{"compound": "Si3Ge4", "space_group": "C2/m", "method": "r2SCAN", "a-axis lattice constant [Å]": 13.04, "b lattice parameter [Å]": 3.935, "unit-cell parameter c [Å]": 11.79, "density [g/cm3]": 4.134, "nearest-neighbor distance averaged over all atoms [Å]": 2.391, "conventional-cell β [deg]": 95.77}
{"compound": "Mo3VS3Se5", "space_group": "P3m1", "method": "rev-vdW-DF2", "a-axis lattice constant [Å]": 3.255, "unit-cell parameter c [Å]": 25.15, "density [g/cm3]": 5.970, "nearest-neighbor distance averaged over all atoms [Å]": 2.474}
{"compound": "Al6Te2Se3S", "space_group": "P3m1", "system": "+2% biaxial strain in the (0001) plane", "method": "HSE06+D3", "a-axis lattice constant [Å]": 3.894, "unit-cell parameter c [Å]": 25.15, "density [g/cm3]": 3.450, "nearest-neighbor distance averaged over all atoms [Å]": 2.510, "smallest first-neighbour distance of tellurium [Å]": 2.619, "maximum first-shell bond length around tellurium [Å]": 2.619}
{"compound": "Mo5Ge3", "space_group": "I4/mcm", "system": "-0.75% uniaxial strain along [110]", "measured": "unstrained Mo5Ge3 (W5Si3 type, I4/mcm): a = 9.837, c = 4.973 Å", "method": "r2SCAN", "a-axis lattice constant [Å]": 9.822, "unit-cell parameter c [Å]": 4.968, "density [g/cm3]": 9.668, "nearest-neighbor distance averaged over all atoms [Å]": 2.552, "smallest first-neighbour distance of germanium [Å]": 2.484, "maximum first-shell bond length around germanium [Å]": 2.827}
{"compound": "Sc2Ge3", "space_group": "Immm", "method": "r2SCAN", "a-axis lattice constant [Å]": 3.843, "b lattice parameter [Å]": 6.286, "unit-cell parameter c [Å]": 7.829, "density [g/cm3]": 5.405, "nearest-neighbor distance averaged over all atoms [Å]": 2.681}
{"compound": "In4SnSe4", "space_group": "Pa-3", "measured": "a = 12.69 Å", "method": "HSE06", "a-axis lattice constant [Å]": 12.94, "density [g/cm3]": 5.484, "nearest-neighbor distance averaged over all atoms [Å]": 2.653}
{"compound": "manganese dioxide (MnO₂)", "space_group": "Pnnm, No. 58", "system": "biaxially strained by +0.5% in the (001) plane", "measured": "unstrained MnO2 (pyrolusite (beta, rutile type), P42/mnm): density = 5 g/cm³ (approximate value)", "method": "PBEsol", "a-axis lattice constant [Å]": 4.359, "b lattice parameter [Å]": 4.433, "unit-cell parameter c [Å]": 2.822, "density [g/cm3]": 5.295, "nearest-neighbor distance averaged over all atoms [Å]": 1.868, "smallest first-neighbour distance of manganese [Å]": 1.868}
{"compound": "Cr₂N₄TaTi", "space_group": "Pmm2, No. 25", "system": "at 4.5 GPa", "method": "r2SCAN", "remark": "doubtful", "a-axis lattice constant [Å]": 3.009, "b lattice parameter [Å]": 4.249, "unit-cell parameter c [Å]": 5.915, "density [g/cm3]": 8.538, "nearest-neighbor distance averaged over all atoms [Å]": 2.081, "mean bond length between the Ta site and its 6 nearest neighbours [Å]": 2.140}
{"compound": "Ga₂In₂P₃Sb", "space_group": "Cm, No. 8", "system": "biaxially strained by -1.5% in the (010) plane", "method": "PBEsol", "a-axis lattice constant [Å]": 13.55, "b lattice parameter [Å]": 4.141, "unit-cell parameter c [Å]": 7.038, "density [g/cm3]": 4.984, "nearest-neighbor distance averaged over all atoms [Å]": 2.449, "smallest first-neighbour distance of indium [Å]": 2.474}
{"compound": "zincblende indium antimonide", "measured": "a = 6.477 Å (sphalerite, 293 K, powder X-ray diffraction), density = 5.78 g/cm³ (cubic)", "method": "r2SCAN", "a-axis lattice constant [Å]": 6.559, "density [g/cm3]": 5.570, "nearest-neighbor distance averaged over all atoms [Å]": 2.840}
{"compound": "Al₆MgSc", "space_group": "P4/mmm, No. 123", "system": "biaxially strained by -0.5% in the (001) plane", "method": "r2SCAN", "a-axis lattice constant [Å]": 5.765, "density [g/cm3]": 2.815, "nearest-neighbor distance averaged over all atoms [Å]": 2.876, "strain along the (001) plane normal [%]": 0.226}
{"compound": "NiPtTe₁₀", "space_group": "C2/m, No. 12", "system": "biaxially strained by +2% in the (001) plane", "method": "r2SCAN", "a-axis lattice constant [Å]": 10.62, "b lattice parameter [Å]": 8.303, "unit-cell parameter c [Å]": 9.834, "density [g/cm3]": 6.989, "nearest-neighbor distance averaged over all atoms [Å]": 2.723, "smallest first-neighbour distance of nickel [Å]": 2.589}
{"compound": "GeMn₆Zn", "space_group": "P6̄m2, No. 187", "method": "PBEsol", "a-axis lattice constant [Å]": 5.045, "unit-cell parameter c [Å]": 4.073, "density [g/cm3]": 8.651, "nearest-neighbor distance averaged over all atoms [Å]": 2.454}
{"compound": "nitrogen (N)", "space_group": "P1̄, No. 2", "system": "-1.5% strain applied along the [010] axis", "measured": "unstrained N2 (solid): density = 1.026 g/cm³ (solid)", "method": "rev-vdW-DF2", "a-axis lattice constant [Å]": 3.975, "b lattice parameter [Å]": 3.888, "unit-cell parameter c [Å]": 5.257, "density [g/cm3]": 1.145, "nearest-neighbor distance averaged over all atoms [Å]": 1.111, "smallest first-neighbour distance of nitrogen [Å]": 1.111}
{"compound": "ordered Ta₀.₂₅Nb₀.₇₅N", "space_group": "P2₁/m, No. 11", "system": "at 3 GPa", "method": "r2SCAN", "a-axis lattice constant [Å]": 6.221, "b lattice parameter [Å]": 4.343, "unit-cell parameter c [Å]": 7.057, "density [g/cm3]": 9.983, "nearest-neighbor distance averaged over all atoms [Å]": 2.131, "smallest first-neighbour distance of nitrogen [Å]": 2.062}
{"compound": "As₈GeMg₄Sn₃", "space_group": "P1, No. 1", "system": "+1% strain applied along the [001] axis", "method": "HSE06", "a-axis lattice constant [Å]": 6.906, "b lattice parameter [Å]": 7.250, "unit-cell parameter c [Å]": 8.615, "density [g/cm3]": 4.332, "nearest-neighbor distance averaged over all atoms [Å]": 2.552, "smallest first-neighbour distance of germanium [Å]": 2.439}